Computed values

B1 baria, P = 4 GPa | DFT-LDA | hole mass (harmonic mean over directions) 0.866 m_e
NbSSe (space group P$\bar{6}$m2), under uniaxial strain of +0.5% in the [1$\bar{1}$00] direction | DFT-LDA (remark: doubtful: the differences between the cells may be largely numerical noise or rounding) | density of states within about 0.2 eV of the Fermi level 0.886 states/eV per atom
MnFe$_4$Co$_3$ (space group Pm), under uniaxial strain of -1% in the [001] direction | GGA-PBEsol | theoretical band gap 0.0 eV
aluminium nitride | revPBE | theoretical smallest direct gap 4.022 eV; vs expt.: band gap 6.2 eV (2H, 300 K)
ordered AlP$_{0.75}$As$_{0.25}$ (space group Amm2), biaxially strained by -2.4% in the (001) plane | PET-OMat-S (machine-learned potential) (remark: without LO-TO splitting) | highest zone-center phonon 432 cm⁻¹
MgZnAsCl, 2D sheet, biaxially strained in plane by -0.5% | GGA-PBE (remark: doubtful) | electron affinity 3.9 eV
ordered In$_{0.5}$Ga$_{0.5}$Sb (space group P3m1), biaxially strained by -3% in the (0001) plane | PW91 | energy relative to the unstrained cell 19.43 meV/atom | mean in-plane stress, positive in tension -3.102 GPa
Sn$_2$Ge$_5$C (space group P3m1) | MACE-MPA-0 (machine-learned potential) | bulk modulus 54 GPa
ordered Sn$_{0.5}$Ge$_{0.5}$SSe, 2D sheet | PBE+D3(BJ) | theoretical band gap 0.4 eV
ordered Sn$_{0.5}$Ge$_{0.5}$ (space group P6$_3$mc) | PET-MAD-S 1.6 (machine-learned potential) | lowest optical phonon at the zone centre (negative if imaginary) 46.14 cm⁻¹
PbSnBr$_4$ (space group R$\bar{3}$m) | rev-vdW-DF2 | elastic constant C33 18.19 GPa | elastic constant C44 7.18 GPa | Poisson's ratio (Hill average) 0.305
CdAlInTe$_4$ (space group I$\bar{4}$) | GGA-PBEsol | hole mass (harmonic mean over directions) 0.225 m_e
Ga$_3$B$_3$N$_5$As (space group P3m1) | GGA-PBEsol | theoretical band gap 0.0 eV
ordered MnSe$_{0.5}$Te$_{0.5}$ (space group P$\bar{6}$m2), biaxially strained by +1.6% in the (0001) plane | rev-vdW-DF2 | magnetic moment 0.0 μB per atom
Sr2BiNbO6 (space group I4/m) | TPSS | theoretical smallest direct gap 2.232 eV
α-mercury(II) sulfide, biaxially strained by -1.5% in the (10$\bar{1}$0) plane | PBE+D3(BJ) | theoretical smallest direct gap 1.202 eV; vs expt.: unstrained HgS (P3221): band gap 2.0 eV
Co3Au3PdZn (space group P4mm) | MACE-MPA-0 (machine-learned potential) (remark: without LO-TO splitting) | highest zone-center phonon 202 cm⁻¹
SrLa2SnO6 (space group R32) | PW91 | electron effective mass 0.55 electron masses
RbNa$_5$S$_6$ (space group Amm2) | WC | electron effective mass 0.35 electron masses
La$_3$Pt$_3$Sb$_4$ (space group I$\bar{4}$3d) | PBEsol+SOC | density of states within about 0.4 eV of the Fermi level 0.787 states/eV per atom
BiSbI$_6$, 2D sheet, biaxially strained in plane by +1.6% | GGA-PBEsol | mean distance to the nearest neighbour 3.027 Å | height between the outermost atoms 3.545 Å | shortest distance from I to its first shell of neighbours 3.020 Å | longest distance from I to its first shell of neighbours 3.079 Å
ordered Sn$_{0.25}$Si$_{0.75}$C (space group P$\bar{4}$3m) | MACE-MPA-0 (machine-learned potential) | lowest optical phonon at the zone centre (negative if imaginary) 187.3 cm⁻¹
wurtzite zinc monosulfide (space group P6$_3$mc) | DFT-LDA | theoretical band gap 2.5 eV; vs expt.: band gap 3.91 eV (2H, 2 K, gap at Gamma)
Ni$_3$Cu$_3$In$_2$ (space group Pmm2) | PET-OMat-S (machine-learned potential) | formation energy 0.0 eV per atom
YScN$_2$ (space group P4/mmm), under uniaxial strain of -3% in the [100] direction | GGA-PBE (remark: without LO-TO splitting) | highest zone-center phonon 510 cm⁻¹
Ga7P6As (space group Imm2), -2% uniaxial strain along [100] | DFT-LDA | hole mass (harmonic mean over directions) 0.192 m_e
ZnCd$_5$Te$_6$ (space group P31m), biaxially strained by -2% in the (0001) plane | PET-MAD-S 1.6 (machine-learned potential) | volume 33 Å³ per atom
SrFeGe (space group Cmcm) | GGA-PBE | formation energy -0.1 eV per atom
ordered InP$_{0.625}$As$_{0.25}$Sb$_{0.125}$ (space group R3m) | PET-OMat-S (machine-learned potential) | volume 28 Å³ per atom
gamma-Si3N4 (space group Fd-3m), at 4 GPa | revPBE | electron effective mass 0.38 electron masses; vs expt.: Si3N4 (amorphous): electron mass 0.5 m_e (film, approximate value)
ordered Ga$_{0.75}$In$_{0.25}$P$_{0.75}$Sb$_{0.25}$ (space group Pmm2) | PET-OMAD-S (machine-learned potential) | shear modulus (Hill average) 32.54 GPa | Young's modulus (Hill average) 83.94 GPa
antifluorite diiridium phosphide | r²SCAN | density of states within about 0.2 eV of the Fermi level 0.270 states/eV per atom | mean Fermi velocity 10.94 10⁵ m/s | shear modulus (Hill average) 103.9 GPa | Young's modulus (Hill average) 279.7 GPa | elastic constant C11 637.3 GPa | elastic constant C12 136.1 GPa